First-principles data

triclinic NaHZnP2O7 (P-1), ε_[100] = -1.5%, uniaxial
functional: SevenNet-l3i5 (machine-learned potential)
V/N: 11 A^3/atom
experimental value: unstrained NaHZnP2O7 (P-1): volume = 10.75 Å³/atom (diffraction)

monoclinic Ir3WO8 (C2/m), +1.5% isotropic strain within the (100) plane
functional: DFT-PBEsol
density of states within about 0.4 eV of the Fermi energy: 0.420 states/eV per atom

orthorhombic TaTiGe2Si2 (F222), ε_[100] = -1.5%, uniaxial
functional: DFT (LDA)
density of states within about 0.2 eV of the Fermi energy: 0.289 states/eV per atom

Ba3HfSn2O9 (P4/mmm)
functional: SevenNet-l3i5 (machine-learned potential)
Hill shear modulus: 93.15 GPa
E_VRH: 230.3 GPa
ν_VRH: 0.236
longitudinal sound velocity v_l (polycrystalline): 6.079 km s⁻¹
aggregate shear-wave velocity V_S: 3.572 km s⁻¹
θ_D from the mean sound velocity: 480.8 K

orthorhombic BiCsSeTe (Pmm2)
functional: SevenNet-l3i5 (machine-learned potential)
V/N: 53 A^3/atom

Mn2Au3Ni3 (P-4m2), on the lattice of Mn2Pd3Ni3
functional: DFT-PBE
total magnetic moment per atom: 1.1 Bohr magnetons per atom

GaInNAs (P3m1)
functional: DFT-PBE
V/N: 20 A^3/atom

tetragonal In2Ba3O6 (I4/mmm), (100)-plane biaxial strain: -2.4%, cell clamped out of plane
functional: DFT-PBE
theoretical E_g (direct): 1.521 eV

rhombohedral sodium bismuthate(V) (NaBiO3) (R-3), lattice fixed to that of NaNbO3
functional: DFT-PBEsol
remark: doubtful
hole eff. mass (directional harmonic avg.): 3.501 mₑ

monoclinic aluminium niobate
functional: DFT-PBE
shortest Al nearest-neighbour distance: 1.869 Å
maximum first-shell bond length around aluminum: 1.993 Å

tetragonal Al2BiLaO6 (P4/mmm), lattice fixed to that of LaYAl2O6
functional: DFT-PBE
mean distance to the closest neighbouring atom: 2.035 Å
avg. NN distance at the Bi site (12 neighbors): 2.662 Å

cubic BaZrO3 (Pm-3m), +1% biaxial strain in the (110) plane
functional: GW (G0W0@LDA)
theoretical E_g (direct): 4.975 eV
experimental value: unstrained BaZrO3 (cubic perovskite, Pm-3m): smallest direct gap = 4.86 eV (UV-visible transmittance)

Ag2GaAlS4 (Ama2)
functional: SevenNet-l3i5+D3(BJ) (machine-learned potential)
V/N: 21 A^3/atom

tetragonal FeRuV2 (P4/mmm), +1.6% isotropic strain within the (100) plane
functional: DFT-PBE
theoretical band-gap energy: 0.0 eV

tetragonal Pt2Co4La3Ge6 (P4mm)
functional: DFT-PBE
largest atomic spin magnetic moment: 0.550 μB

HfGeTi2O8 (P2), +2.4% biaxial strain in the (001) plane, other dimensions held
functional: CHGNet 0.3.0+D3(BJ) (machine-learned potential)
E_strained − E_unstrained: 18.57 meV per atom
average in-plane stress (tensile positive): 9.647 GPa